Simulation summary

- Pb2TiO4 (space group I4/mmm), at 3 GPa: RS-DDH computed direct gap Eg,dir 2.470 eV
- 8H-SiC, -0.8% biaxial strain in the (11-20) plane: WC computed direct gap Eg,dir 2.782 eV [lab value: unstrained SiC (cubic, F-43m): smallest direct gap 6.0 eV (300 K)]
- In2Ga3AlAs6 (space group C222), -1.5% biaxial strain in the (001) plane: evGW0@PBEsol computed direct gap Eg,dir 1.095 eV
- YScGaN3 (space group Imm2), at 7.5 GPa: HSE06 computed direct gap Eg,dir 2.732 eV
- Sc2VAsO8 (space group Amm2), +2.25% biaxial strain in the (001) plane: GW (G0W0@PBEsol) computed direct gap Eg,dir 5.606 eV, optical transition energy (median) 10.01 eV
- C10H7Cl2NO3S (space group P-1): PBEsol+D3(BJ) computed direct gap Eg,dir 2.825 eV
- CoAg3C6N6 (space group P-31m): RS-DDH computed direct gap Eg,dir 5.920 eV
- Pb4S2SeTe (space group R3m): AM05 computed direct gap Eg,dir 0.560 eV
- MgPb4S5 (space group R-3m), -1.5% uniaxial strain along [11-20], other dimensions held: LDA computed direct gap Eg,dir 0.539 eV
- CuAl2PSe2 (space group I-4m2): M06-2X computed direct gap Eg,dir 4.681 eV
- GaAs5Se6Te3 (space group P3m1), +3% biaxial strain in the (0001) plane: evGW0@r²SCAN computed direct gap Eg,dir 0.564 eV
- Rb2TeO2F4 (space group I4/m), -1.5% uniaxial strain along [100]: HSE06 computed direct gap Eg,dir 5.384 eV, optical transition energy (median) 14.95 eV, E(ε) − E(0) 0.349 meV per atom, σ_uniaxial (tensile > 0) -0.207 GPa
- GeH4 (space group P212121): RS-DDH computed direct gap Eg,dir 8.751 eV, optical transition energy (median) 11.36 eV
- Cd2HgSe3 (space group Imm2): GW (G0W0@HSE06) computed direct gap Eg,dir 1.048 eV
- polar orthorhombic ZrO2, +3% biaxial strain in the (010) plane: HSE06 computed direct gap Eg,dir 5.693 eV, average of the two in-plane principal stresses (tension taken as positive) 8.548 GPa [lab value: unstrained ZrO2 (monoclinic, P21/c): smallest direct gap 5.3 eV (electron energy loss spectroscopy)]
- Ag2HgSiSe2Te2 (space group Pm), -3.6% uniaxial strain along [001], other dimensions held: PBEsol (remark: doubtful: the gap is so narrow that the bands may be crossed or inverted) computed direct gap Eg,dir 0.115 eV